First-principles data

monoclinic cadmium mercury selenide (CdHg$_{2}$Se$_{3}$) in Cc was studied in DFT (PBEsol), where its volume equals 28.7 Å³ per atom.

Within hybrid DFT (HSE06), tetragonal hafnium germanate in I4$_{1}$/amd is found to have a volume of 11.5 Å³ per atom. As measured, HfGeO4 (I41/a) has a volume of 10.34 Å³/atom (diffraction).

orthorhombic GeSi$_{3}$ in Pmmn was studied in hybrid DFT (HSE06), where its volume equals 20.7 Å³ per atom.

orthorhombic magnesium silver gallium sulfide (Mg$_{2}$AgGaS$_{4}$) in Fmm2 was studied in PET-OMat-S (machine-learned potential), where its volume equals 22.6 Å³ per atom.

tetragonal intermetallic Y$_{6}$Pd$_{4}$MgGa in I4/mmm was studied in DFT (r2SCAN), where its volume equals 22.6 Å³ per atom.

NbWS3Se in P1 was studied in GFN1-xTB (tight binding), where its volume equals 16.7 Å³ per atom.

Within DFT (PBEsol), orthorhombic Sr$_{4}$SnSiO$_{8}$ in F222 is found to have a volume of 16.3 Å³ per atom.

cubic caesium cadmium chloride in Pm$\bar{3}$m was studied in DFT (r2SCAN), where its volume equals 29.1 Å³ per atom. Measurements on it find a volume of 28.12 Å³/atom (diffraction).

orthorhombic zirconium titanium tantalum germanide (Zr$_{3}$TiTa$_{4}$Ge$_{4}$) in Amm2 was studied in PET-OMat-S (machine-learned potential), where its volume equals 18.4 Å³ per atom.

monoclinic cadmium mercury zinc telluride (CdHgZn$_{2}$Te$_{4}$) in Cm was studied in Stillinger-Weber (force field), where its volume equals 31.0 Å³ per atom.

hexagonal intermetallic BaMg$_{6}$Ag$_{3}$Au in P$\bar{6}$m2 was studied in DFT (PBEsol), where its volume equals 22.0 Å³ per atom.

WNi4 in I4/m was studied in r2SCAN+rVV10, where its volume equals 11.3 Å³ per atom. In experiments on it, the volume is 11.67 Å³/atom (diffraction).

Within DFT (r2SCAN), trigonal intermetallic V$_{4}$Cr$_{2}$Mn$_{3}$ in P$\bar{3}$m1 is found to have a volume of 11.7 Å³ per atom.

Within MACE-MPA-0 (machine-learned potential), orthorhombic intermetallic SrPtGa$_{3}$ in Cmcm is found to have a volume of 21.0 Å³ per atom.

Within DFT (r2SCAN), Ta2MoAl8Ni in P3m1 is found to have a volume of 14.9 Å³ per atom.

orthorhombic tantalum vanadium boride (TaVB$_{3}$) in Cmcm was studied in PET-MAD-S 1.6 (machine-learned potential), where its volume equals 9.1 Å³ per atom.

Within DFT (PBEsol), monoclinic CdHgZn$_{2}$Te$_{3}$Se in Pm is found to have a volume of 29.6 Å³ per atom.

Within DFT (PBEsol), Zn4KP3 in R-3m is found to have a volume of 19.4 Å³ per atom. As measured, Zn4KP3 (R-3m) has a volume of 20.19 Å³/atom (200 K, diffraction).

Cu2Ag4Au2Al in Cm was studied in EAM (force field), where its volume equals 15.9 Å³ per atom.

orthorhombic Be$_{8}$S$_{7}$O in Imm2 was studied in hybrid DFT (HSE06), where its volume equals 13.8 Å³ per atom.

Within AM05, CaB2C2 in I4/mcm is found to have a volume of 10.6 Å³ per atom.

Within vdW-DF3-opt1, Sc2Pt10SbAs in I4/mmm is found to have a volume of 16.7 Å³ per atom.

monoclinic intermetallic Co$_{3}$RhPt$_{2}$Al$_{8}$ in Cm was studied in DFT (PBEsol), where its volume equals 13.7 Å³ per atom.

tetragonal intermetallic ScTi$_{2}$Ru$_{3}$ in P4/mmm was studied in PET-MAD-S 1.6 (machine-learned potential), where its volume equals 15.1 Å³ per atom.